Q: What does r²SCAN give for Th2Mn3Al (R-3m)?
A: The magnetic moment is 0.55 μB/atom.

Q: What does r²SCAN give for Mg2Ga2O5 (P-3m1)?
A: The magnetic moment is 0.00 μB/atom.

Task: estimate the r²SCAN result for tetragonal Th3Ni3Bi4 (#129).
Answer: magnetic moment 0.00 μB/atom

Task: estimate the r2SCAN+rVV10 result for Sr3Ag2Hg2P4 (P-3m1).
Answer: magnetic moment 0.00 μB/atom

Task: estimate the PBE0 result for triclinic Na2Ni3Mn2Sn2O10 (#2).
Answer: magnetic moment 0.00 μB/atom

Task: estimate the r²SCAN result for Fe3Co2 (I4/mmm).
Answer: magnetic moment 2.47 μB/atom

Q: What does r²SCAN give for Ni6Ir (C2/c)?
A: The magnetic moment is 0.75 μB/atom.

Task: estimate the r2SCAN+rVV10 result for trigonal Sb4As2Te3 (#156).
Answer: magnetic moment 0.00 μB/atom

Task: estimate the r²SCAN result for rhombohedral HfTiMn3Si (#160).
Answer: magnetic moment 0.21 μB/atom

Q: What does BEEF-vdW give for tetragonal YFeSi (#129)?
A: The magnetic moment is 0.00 μB/atom.

Q: What does r2SCAN+rVV10 give for monoclinic ScSbF6 (#5)?
A: The magnetic moment is 0.00 μB/atom.

Q: What does r²SCAN give for monoclinic La2CuSiN4 (#12)?
A: The magnetic moment is 0.00 μB/atom.

Task: estimate the r²SCAN result for cubic CaNiPd6 (#225).
Answer: magnetic moment 0.00 μB/atom

Task: estimate the r²SCAN result for orthorhombic YAuRu2O6 (#63).
Answer: magnetic moment 0.00 μB/atom

Task: estimate the r2SCAN+rVV10 result for monoclinic MnSc2Se4 (#12).
Answer: magnetic moment 0.00 μB/atom
Experiment gives MnSc2Se4 (Fd-3m) a saturation moment per atom of 0.6786 μB (single crystal, in a saturating field, 0.5 K, pulsed-field magnetization to 23 T).

Task: estimate the r²SCAN result for trigonal LiYbAlF6 (#163).
Answer: magnetic moment 0.00 μB/atom

Q: What does r²SCAN give for Ba2Ru2O7 (Ima2)?
A: The magnetic moment is 0.00 μB/atom.

Task: estimate the optB86b-vdW result for Zn2ScAlS5 (P3m1).
Answer: magnetic moment 0.00 μB/atom

Q: What does r²SCAN give for tetragonal SrMo2O7 (#127)?
A: The magnetic moment is 0.00 μB/atom.

Q: What does r²SCAN give for trigonal Co2Pd3Zn4 (#164) (remark: the magnetic order is undecided)?
A: The magnetic moment is 0.00 μB/atom.

Q: What does r2SCAN+rVV10 give for tetragonal Sn3NbTe5 (#82) (remark: the magnetic order is undecided)?
A: The magnetic moment is 0.00 μB/atom.

Q: What does r2SCAN+U give for orthorhombic Zn3FeO4 (#29)?
A: The magnetic moment is 0.00 μB/atom.

Task: estimate the r2SCAN+rVV10 result for SnGeO (C2/m).
Answer: magnetic moment 0.00 μB/atom

Q: What does HSE give for TaON (Pca21)?
A: The magnetic moment is 0.00 μB/atom.